Calculated properties

Formula & Space group & Case & Method & Remark & Result & experiment \\
\hline
rhombohedral In2Y2Se & R-3m & - & PBEsol & doubtful: the average over energy may be far from the value at the Fermi level itself, and can even change the other way & electronic density of states near the Fermi level (within about 0.2 eV) 0.274 states/eV per atom & - \\
Pt3Pd & Cmmm & on the lattice of Pt3Cu & PBEsol & - & electronic density of states near the Fermi level (within about 0.2 eV) 1.709 states/eV per atom; avg. Fermi velocity v_F 3.509 10⁵ m/s; ħω_p (directional average) 8.173 eV; ρ_0λ averaged over transport directions 3.845 10⁻¹⁶ Ω m² & - \\
monoclinic Sc2Te3 & C2/c & at 6 GPa & r2SCAN+rVV10 & - & electronic density of states near the Fermi level (within about 0.2 eV) 0.059 states/eV per atom & - \\
tetragonal InSrN & P4/nmm & - & HSE12s & - & electronic density of states near the Fermi level (within about 0.2 eV) 0.133 states/eV per atom; polycrystalline shear modulus in the Voigt-Reuss-Hill approximation 38.91 GPa; Young's modulus (Voigt–Reuss–Hill average) 97.61 GPa; stiffness matrix element C11 99.96 GPa; stiffness matrix element C12 44.89 GPa; stiffness matrix element C13 38.28 GPa & - \\
tetragonal Sn2Co & I4/mcm & +1.2% uniaxial strain along [100] & PBEsol & - & electronic density of states near the Fermi level (within about 0.2 eV) 0.481 states/eV per atom; ΔE vs. the undeformed cell 1.511 meV atom⁻¹; applied uniaxial stress (σ > 0 for tension) 2.330 GPa & - \\
rhombohedral Ga4BSb5 & R3m & - & WC & - & electronic density of states near the Fermi level (within about 0.2 eV) 0.037 states/eV per atom & - \\
trigonal Al3Co2 & P-3m1 & - & MVS & - & electronic density of states near the Fermi level (within about 0.2 eV) 0.779 states/eV per atom & - \\
tetragonal AuPtBaGe2 & I-4m2 & - & HSE03+SOC & - & electronic density of states near the Fermi level (within about 0.2 eV) 0.492 states/eV per atom & - \\
InGa3PSb3 & P3m1 & on the lattice of InGa3PAs3 & LDA & - & electronic density of states near the Fermi level (within about 0.2 eV) 0.132 states/eV per atom & - \\
ZrMoS4 & Pm & +1.5% biaxial strain in the (001) plane & rVV10 & - & electronic density of states near the Fermi level (within about 0.2 eV) 0.700 states/eV per atom; ΔE vs. the undeformed cell 5.464 meV atom⁻¹; mean in-plane stress (negative in compression) 2.780 GPa & - \\
tetragonal NiPd2 & I4/mmm & +2% uniaxial strain along [001] & PBEsol & - & electronic density of states near the Fermi level (within about 0.2 eV) 1.553 states/eV per atom; avg. Fermi velocity v_F 2.884 10⁵ m/s; spin polarisation in the vicinity of the Fermi level -69.83 %; highest spin moment of any atom 0.863 μ_B; ΔE vs. the undeformed cell 1.815 meV atom⁻¹; applied uniaxial stress (σ > 0 for tension) 2.222 GPa & - \\
tetragonal GaGe2Sb & I-42d & - & SCAN+rVV10 & - & electronic density of states near the Fermi level (within about 0.2 eV) 0.028 states/eV per atom & - \\
BaCaAu4Si4 & Cmmm & - & SCAN & - & electronic density of states near the Fermi level (within about 0.2 eV) 0.338 states/eV per atom & - \\
rhombohedral Cu5W & R32 & - & r²SCAN & doubtful: the cells may be in different spin or electronic states, so their differences needn't come from the stated change & electronic density of states near the Fermi level (within about 0.2 eV) 0.500 states/eV per atom; ħω_p (directional average) 2.318 eV; intraband plasma frequency ω_p (E ∥ ab) 2.270 eV; intraband plasma frequency ω_p (E ∥ c) 2.410 eV; ρ_0λ averaged over transport directions 27.95 10⁻¹⁶ Ω m²; resistivity–mean free path product in the basal plane 30.16 10⁻¹⁶ Ω m² & - \\
HfNi2Si2 & I4/mmm & at 5 GPa & HSEsol & - & electronic density of states near the Fermi level (within about 0.2 eV) 0.329 states/eV per atom & - \\
tetragonal AgPdHfSi2 & I-4m2 & - & HSE06 & - & electronic density of states near the Fermi level (within about 0.2 eV) 0.230 states/eV per atom & - \\
tetragonal Pd2CaP2 & P4/mmm & - & HSE03+SOC & - & electronic density of states near the Fermi level (within about 0.2 eV) 0.278 states/eV per atom & - \\
rhombohedral InTi2N & R-3m & - & PBEsol & - & electronic density of states near the Fermi level (within about 0.2 eV) 0.681 states/eV per atom; avg. Fermi velocity v_F 2.452 10⁵ m/s; ħω_p (directional average) 3.319 eV; intraband plasma frequency ω_p (E ∥ c) 3.466 eV; ρ × λ parallel to the c axis 14.79 10⁻¹⁶ Ω m² & - \\
tetragonal AgPt2Mo & P4/mmm & - & PBEsol & - & electronic density of states near the Fermi level (within about 0.2 eV) 0.546 states/eV per atom; avg. Fermi velocity v_F 5.519 10⁵ m/s; polycrystalline shear modulus in the Voigt-Reuss-Hill approximation 96.81 GPa; Young's modulus (Voigt–Reuss–Hill average) 253.9 GPa; stiffness matrix element C11 411.6 GPa; stiffness matrix element C12 105.4 GPa & - \\
ZnTi2N MAX phase & - & +2% biaxial strain in the (0001) plane & HISS & - & electronic density of states near the Fermi level (within about 0.2 eV) 0.301 states/eV per atom; ΔE vs. the undeformed cell 13.12 meV atom⁻¹; mean in-plane stress (negative in compression) 7.993 GPa & - \\
trigonal Pt2TiSe6 & P-3m1 & at 2 GPa & HSE06+D3(BJ) & - & electronic density of states near the Fermi level (within about 0.2 eV) 0.151 states/eV per atom & - \\
TiMoN2 & Amm2 & - & PBEsol & - & electronic density of states near the Fermi level (within about 0.2 eV) 0.272 states/eV per atom; polycrystalline shear modulus in the Voigt-Reuss-Hill approximation 238.7 GPa; Young's modulus (Voigt–Reuss–Hill average) 579.4 GPa; VRH Poisson's ratio 0.214; v_L (polycrystal) 9.393 km s⁻¹; transverse wave speed c_T in a polycrystalline solid 5.669 km s⁻¹ & - \\
hexagonal AlTi4C2S & P-6m2 & - & rSCAN & - & electronic density of states near the Fermi level (within about 0.2 eV) 0.272 states/eV per atom & - \\
rock-salt TaC & Fm-3m & - & PBEsol & - & electronic density of states near the Fermi level (within about 0.2 eV) 0.310 states/eV per atom; avg. Fermi velocity v_F 9.601 10⁵ m/s; ħω_p (directional average) 8.303 eV; ρ_0λ averaged over transport directions 6.943 10⁻¹⁶ Ω m² & plasma energy 7.9 eV (fit to optical phase data) \\
tetragonal AgMgY4 & P4/mmm & - & PBEsol & - & electronic density of states near the Fermi level (within about 0.2 eV) 1.656 states/eV per atom; polycrystalline shear modulus in the Voigt-Reuss-Hill approximation 18.56 GPa; Young's modulus (Voigt–Reuss–Hill average) 49.29 GPa; stiffness matrix element C11 70.03 GPa; stiffness matrix element C12 36.15 GPa; stiffness matrix element C13 44.78 GPa & - \\
rhombohedral InNb2C & R-3m & on the lattice of Zr2InC & LDA (VWN) & - & electronic density of states near the Fermi level (within about 0.2 eV) 0.740 states/eV per atom; avg. Fermi velocity v_F 3.508 10⁵ m/s & - \\
orthorhombic AlCu4Ti & Cmmm & - & MS-PBEl & - & electronic density of states near the Fermi level (within about 0.2 eV) 0.280 states/eV per atom & - \\
rhombohedral ordered MgSn0.5Ge0.5Se3 & R3 & - & PBEsol & - & electronic density of states near the Fermi level (within about 0.2 eV) 0.103 states/eV per atom & - \\
hexagonal Au5Y & P6/mmm & - & TM & - & electronic density of states near the Fermi level (within about 0.2 eV) 0.432 states/eV per atom & - \\
RuAl5 & P2/m & - & HSE06 & - & electronic density of states near the Fermi level (within about 0.2 eV) 0.297 states/eV per atom & - \\
monoclinic Sn2ZrSe6 & C2/m & - & rVV10 & - & electronic density of states near the Fermi level (within about 0.2 eV) 0.212 states/eV per atom; polycrystalline shear modulus in the Voigt-Reuss-Hill approximation 15.75 GPa; Young's modulus (Voigt–Reuss–Hill average) 41.02 GPa; VRH Poisson's ratio 0.302 & - \\
tetragonal Ni2RuW & P4/mmm & - & MS-B86bl & - & electronic density of states near the Fermi level (within about 0.2 eV) 0.737 states/eV per atom; ΔE relative to I-4m2 11.07 meV atom⁻¹ & - \\